{"formula": "rutile TiO2", "sg": "P42/mnm, no. 136", "expt.": "volume = 10.41 Å³/atom (diffraction)", "xc": "PBE", "V/N [A^3/atom]": 10.7}
{"formula": "HfSn3F10", "sg": "Pmmm, no. 47", "xc": "PBE", "formation enthalpy [eV per atom]": -2.67}
{"formula": "Hf2TiCN2", "sg": "P3m1", "xc": "TPSS", "calculated bandgap [eV]": 0.00}
{"formula": "WMoSe2Te2", "sg": "P-6m2", "case": "+1.5% biaxial strain in the (0001) plane, other dimensions held", "xc": "PBE+D3(BJ)", "strain energy E_s [meV per atom]": 5.672, "mean in-plane normal stress in the tension-positive convention [GPa]": 2.784}
{"formula": "Co5Ir5Ru2", "sg": "P3m1, no. 156", "case": "-2.25% isotropic strain within the (0001) plane", "xc": "r2SCAN", "calculated bandgap [eV]": 0.00}
{"formula": "PbSi4", "sg": "I-4m2, no. 119", "xc": "MACE-MPA-0 (machine-learned potential)", "polycrystalline shear modulus in the Voigt-Reuss-Hill approximation [GPa]": 25.86, "Young's modulus (Voigt–Reuss–Hill average) [GPa]": 68.24, "elastic stiffness c11 [GPa]": 101.7, "elastic stiffness c12 [GPa]": 33.80, "elastic stiffness c13 [GPa]": 51.04, "elastic stiffness c33 [GPa]": 92.34}
{"formula": "PtTiS2Se2", "sg": "P-3m1, no. 164", "xc": "r2SCAN+rVV10", "remark": "doubtful", "near-Fermi-level density of states (DOS, window half-width ≈ 0.2 eV) [states/eV per atom]": 0.261}
{"formula": "SnVS4", "sg": "P3m1, no. 156", "case": "+1% isotropic strain within the (0001) plane", "xc": "PBE+D3(BJ)", "V/N [A^3/atom]": 20.1}
{"formula": "MoHfN2", "sg": "P-6m2, no. 187", "xc": "PW91", "near-Fermi-level density of states (DOS, window half-width ≈ 0.2 eV) [states/eV per atom]": 0.442, "mean Fermi speed [10⁵ m/s]": 4.507}
{"formula": "cubic Rb2Se", "case": "+2.4% isotropic strain within the (110) plane", "xc": "PBE", "lowest zone-center optical phonon frequency (negative if imaginary) [cm⁻¹]": 70.00, "mean clamped-ion dielectric constant": 3.333, "orientationally averaged refractive index in the long-wavelength limit": 1.826}
{"formula": "Ruddlesden-Popper Sr2SnO4", "sg": "I4/mmm", "case": "+1.6% biaxial strain in the (110) plane", "xc": "mBJ", "electron band mass [mₑ]": 0.44}
{"formula": "rhombohedral MnLaO3", "case": "ISPIN = 1", "xc": "HSE06", "calculated direct band gap [eV]": 0.519}